Computed values

According to r2SCAN, Ni6ZnAl5 (Cmmm) has a cell volume per atom of 11.7 Å3/atom.
According to r2SCAN+rVV10, Sr3PdSn3Bi2 (P-62m) has a cell volume per atom of 29.7 Å3/atom.
According to r2SCAN, TaVSb$_{4}$ (#8) has a cell volume per atom of 21.8 Å3/atom.
At the r2SCAN+rVV10 level, RbGeH (#11) shows a cell volume per atom of 24.6 Å3/atom.
According to r2SCAN+U, Cs$_{2}$NaMoF$_{6}$ (#225) has a cell volume per atom of 17.3 Å3/atom.
At the r2SCAN level, Sc2IrGa2 (P4/mbm) shows a cell volume per atom of 17.3 Å3/atom.
At the r2SCAN level, La(SH)$_{2}$Br (#11) shows a cell volume per atom of 20.7 Å3/atom.
At the r2SCAN level, Sc$_{5}$Mg$_{2}$Pt$_{2}$In (#127) shows a cell volume per atom of 22.5 Å3/atom.
At the r2SCAN level, La$_{5}$AgSi$_{2}$ (#140) shows a cell volume per atom of 29.9 Å3/atom.
At the r2SCAN+U level, Na$_{2}$Cu(NO$_{3}$)$_{4}$ (#14) shows a cell volume per atom of 12.7 Å3/atom.
In experiments on KCu3Te2 (C2/m), the volume is 23.66 Å³/atom (diffraction). At the r2SCAN level, KCu$_{3}$Te$_{2}$ (#12) shows a cell volume per atom of 23.6 Å3/atom.
At the r2SCAN level, WNi2Rh (Pmmn) shows a cell volume per atom of 12.5 Å3/atom.
According to r2SCAN, TlCoCrSe$_{3}$ (#11) has a cell volume per atom of 23.9 Å3/atom.
At the r2SCAN level, Y$_{2}$CoAl$_{4}$Si$_{2}$ (#139) shows a cell volume per atom of 17.9 Å3/atom.
At the r2SCAN level, Pd$_{7}$InSe$_{2}$ (#139) shows a cell volume per atom of 16.9 Å3/atom.
At the r2SCAN level, ordered CoIn$_{0.5}$Ga$_{0.5}$ (#123) shows a cell volume per atom of 13.5 Å3/atom.
According to r2SCAN, BaFeRhP$_{2}$ (#119) has a cell volume per atom of 19.6 Å3/atom.
As measured, Lu2CoB6 (Pbam) has a volume of 9.87 Å³/atom (diffraction). According to r2SCAN, Lu2CoB6 (Pbam) has a cell volume per atom of 9.8 Å3/atom.
According to r2SCAN+U, Rb$_{2}$Co$_{3}$F$_{8}$ (#12) has a cell volume per atom of 16.4 Å3/atom.
According to r2SCAN+rVV10, BaSn4Bi2 (C2/m) has a cell volume per atom of 30.9 Å3/atom.
According to r2SCAN+rVV10, NiCoSe$_{4}$ (#10) has a cell volume per atom of 17.9 Å3/atom.
According to r2SCAN, Ca$_{2}$Ni$_{3}$AlAs$_{4}$ (#115) has a cell volume per atom of 16.9 Å3/atom.
Measurements on CuHgSI (Pna21) find a volume of 26.18 Å³/atom (diffraction). According to r2SCAN+rVV10, CuHgSI (#33) has a cell volume per atom of 25.8 Å3/atom.
At the r2SCAN level, KIrBeH$_{6}$ (#149) shows a cell volume per atom of 10.5 Å3/atom.